Calculated properties

* GaAl5N3As3 [P3m1], on the lattice of GaAl5N3P3: HSE theoretical energy gap 0.00 eV
* monoclinic Ca2In3GaTe8 [Pm], (010) plane strained biaxially by +3.6%: GW (G0W0 from r2SCAN) theoretical energy gap 1.75 eV
* tetragonal ZrGeO4 [I41/a], at 15 GPa: HSE06@PBE theoretical energy gap 6.31 eV
* tetragonal KMgTlF4 [I4mm]: HSE theoretical energy gap 5.13 eV
* monoclinic Li2PtO3 [C2/m], ε_[100] = +1.5%, uniaxial: GGA-PBEsol theoretical energy gap 1.98 eV [expt.: unstrained Li2PtO3 (C2/m): band gap 2.3 eV (UV-visible reflectance)]
* triclinic LiC2HO2 [P-1], +3% strain along [100], no Poisson relaxation: HSE (remark: doubtful: the step to a band edge, which was taken from another method's bands, may not hold here) theoretical energy gap 4.65 eV
* orthorhombic TaAu5 [Amm2]: GGA-PBEsol theoretical energy gap 0.00 eV
* tetragonal LaCuAl2Ga [I4mm], (001) plane strained biaxially by -1.5%: HSE theoretical energy gap 0.00 eV
* CoPt8 [I4/mmm], +1.5% biaxial strain in the (001) plane: PBEsol+DMFT theoretical energy gap 0.00 eV
* trigonal CrGa2Se4 [P-3m1]: TM theoretical energy gap 0.00 eV
* tetragonal Zr2RuHg [P4/mmm]: MN12-SX theoretical energy gap 0.00 eV
* monoclinic Se [C2/m], at 1 GPa: LC-ωPBE theoretical energy gap 4.35 eV [expt.: Se (grey (trigonal), P3121) at ambient pressure: band gap 1.8 eV]